Computed values

hexagonal boron nitride, +3% shear strain between [11-20] and [1-100] by HISS → calculated E<sub>g</sub>^dir 6.659 eV [observed: BN (hexagonal (h-BN), P63/mmc): smallest direct gap 6.45 eV (film, doped, 300 K, photocurrent excitation spectroscopy)]
K<sub>3</sub>EuBi<sub>2</sub>S<sub>6</sub> (C2/m) by DFT (PBEsol) → longitudinal wave velocity of the polycrystalline aggregate 3.941 km s⁻¹, S-wave velocity of the polycrystalline material 2.224 km s⁻¹, elastic-constant Debye temperature T<sub>D</sub> 247.0 K
PtAl<sub>6</sub>Ge<sub>2</sub> (P-62m) by DFT (PBEsol) → near-Fermi-level density of states (DOS, window half-width ≈ 0.2 eV) 0.281 states/eV per atom, G<sub>Hill</sub> 48.86 GPa, VRH-averaged elastic modulus E 125.1 GPa, elastic modulus C<sub>11</sub> 171.0 GPa, elastic modulus C<sub>12</sub> 72.57 GPa, elastic modulus C<sub>13</sub> 53.79 GPa
Pb<sub>7</sub>SnTe<sub>8</sub> (P4/mmm) by DFT (r2SCAN) → directional harmonic mean hole mass ⟨1/m<sub>h</sub>*⟩⁻¹ 0.086 m0
Lu<sub>2</sub>Ti<sub>2</sub>O<sub>7</sub> (lutetium titanate) (C2/m), +1.5% uniaxial strain along [001] by hybrid DFT (HSE06) → lattice constant a 6.571 angstrom, b 9.210 angstrom, cell parameter along the c axis 5.294 angstrom, D<sub>calc</sub> 5.888 g cm⁻³, mean nearest-neighbour (NN) spacing 1.891 angstrom, shortest Lu nearest-neighbour distance 2.169 angstrom [observed: unstrained Lu2Ti2O7 (Fd-3m): density 7290 kg/m³]
Pb4SSe2Te (R3m), -1.5% biaxial strain in the (11-20) plane by DFT (r2SCAN) → V/N 29 Å³ per atom
Mo<sub>2</sub>RuNi (I4/mmm) by revTPSS → near-Fermi-level density of states (DOS, window half-width ≈ 0.2 eV) 0.528 states/eV per atom, average v<sub>F</sub> 6.349 10⁵ m/s, total energy with respect to the P4/mmm structure 11.63 meV/atom
delafossite PdCoO<sub>2</sub> (R-3m) by HSEsol+SOC → calculated band gap 0.0 eV [observed: band gap 0 eV (a metal, no gap)]
half-Heusler HfPtGe, +1.6% biaxial strain in the (111) plane by DFT (LDA) → calculated E<sub>g</sub>^dir 0.791 eV
Ca<sub>4</sub>BiSe<sub>2</sub>I (I4/mmm) by TPSSh → V/N 30 Å³ per atom
ordered LiSe<sub>0.75</sub>S<sub>0.25</sub> (P3m1) by MACE-MPA-0 (machine-learned potential) → elastic modulus C<sub>44</sub> 5.69 GPa, VRH Poisson's ratio 0.357, longitudinal wave velocity of the polycrystalline aggregate 3.400 km s⁻¹, S-wave velocity of the polycrystalline material 1.604 km s⁻¹, elastic-constant Debye temperature T<sub>D</sub> 201.2 K
Al<sub>4</sub>Se<sub>3</sub>S<sub>2</sub> (C2/m), on the lattice of In4Se3S2 by DFT (r2SCAN) (remark: without LO-TO splitting) → ω<sub>max</sub>(Γ) 334 cm-1
Ga2NP (R3m), +1.5% biaxial strain in the (0001) plane by DFT (r2SCAN) → lattice constant a 3.577 angstrom, cell parameter along the c axis 34.53 angstrom, D<sub>calc</sub> 4.802 g cm⁻³, mean nearest-neighbour (NN) spacing 2.089 angstrom, shortest P nearest-neighbour distance 2.262 angstrom, distance from P to its farthest first-shell neighbor 2.343 angstrom
WPdNi4 (F-43m) by PET-OMat-S (machine-learned potential) → bulk modulus 227 GPa
ZrMo2CN2 (Imm2) by DFT (PBEsol) → near-Fermi-level density of states (DOS, window half-width ≈ 0.2 eV) 0.402 states/eV per atom, isotropically averaged Drude plasma energy 5.128 eV, bulk resistivity × MFP, directional mean 10.56 10⁻¹⁶ Ω m²
Au3InSb2 (I4/mmm), +1.8% shear strain between [100] and [001] by rev-vdW-DF2 → near-Fermi-level density of states (DOS, window half-width ≈ 0.2 eV) 0.464 states/eV per atom, E<sub>strained</sub> − E<sub>unstrained</sub> 0.070 meV/atom, shear stress 0.066 GPa
Zr<sub>3</sub>Rh<sub>2</sub>PdAl<sub>3</sub> (P-62m) by BLYP → V/N 18 Å³ per atom
Cs<sub>2</sub>Mg<sub>2</sub>Au<sub>2</sub>SeS<sub>3</sub> (Cm) by DFT (LDA) (remark: doubtful: it includes the strain energy of another functional's geometry) → formation enthalpy -1.1 eV per atom
Sc2RuIr (Cmmm) by vdW-DF3-opt2 → near-Fermi-level density of states (DOS, window half-width ≈ 0.4 eV) 0.516 states/eV per atom
CdHgZn<sub>2</sub>Se<sub>4</sub> (P-42m), on the lattice of CdHgZn2S4 by PET-OMAD-S (machine-learned potential) (remark: without LO-TO splitting) → ω<sub>max</sub>(Γ) 272 cm-1
Ba<sub>2</sub>CaTe<sub>3</sub> (P-3m1) by N12 → formation enthalpy -1.6 eV per atom
InAlP2 (P-4m2), +1% biaxial strain in the (001) plane by PET-OMat-S+D3(BJ) (machine-learned potential) → V/N 23 Å³ per atom
Ag<sub>5</sub>H<sub>4</sub>F (R-3m) by PET-MAD-S 1.6 (machine-learned potential) → softest optical mode frequency at q = 0 (negative if unstable) -33.43 cm-1
Cu3AsS4 (P-43m), +2% uniaxial strain along [110], other dimensions held by DFT (r2SCAN) → mean nearest-neighbour (NN) spacing 2.285 angstrom, shortest As nearest-neighbour distance 2.304 angstrom, distance from As to its farthest first-shell neighbor 2.327 angstrom
Co2AuIn (P4/mmm) by DFT (LDA) → V/N 14 Å³ per atom
NaSnN (P6<sub>3</sub>mc) by r2SCAN+rVV10 → calculated E<sub>g</sub>^dir 1.796 eV
NiAl<sub>2</sub> (Fm-3m) by PET-OMat-S (machine-learned potential) → formation enthalpy -0.4 eV per atom
In<sub>6</sub>P<sub>3</sub>As<sub>2</sub>Sb (P-4m2) by TM → V/N 28 Å³ per atom
HfGe<sub>2</sub>TiO<sub>8</sub> (Imm2) by DFT (r2SCAN) → V/N 10 Å³ per atom
Ba<sub>2</sub>ScAuO<sub>4</sub> (P4/mmm) by DFT (LDA) → directional harmonic mean hole mass ⟨1/m<sub>h</sub>*⟩⁻¹ 0.893 m0, G<sub>Hill</sub> 36.49 GPa, VRH-averaged elastic modulus E 98.30 GPa, elastic modulus C<sub>11</sub> 191.1 GPa, elastic modulus C<sub>12</sub> 58.86 GPa
Cr<sub>2</sub>AlC (chromium aluminum carbide) (C2/m) by PBEsol+DMFT → maximum dynamically screened moment of a d shell in the paramagnetic state 0.511 Bohr magnetons, instantaneous d-shell moment (maximum over sites) 1.962 Bohr magnetons, quasiparticle mass enhancement 1.435
Fr<sub>2</sub>Cs<sub>3</sub>RbH<sub>6</sub> (Cm) by PET-MAD-S 1.6+D3(BJ) (machine-learned potential) → V/N 31 Å³ per atom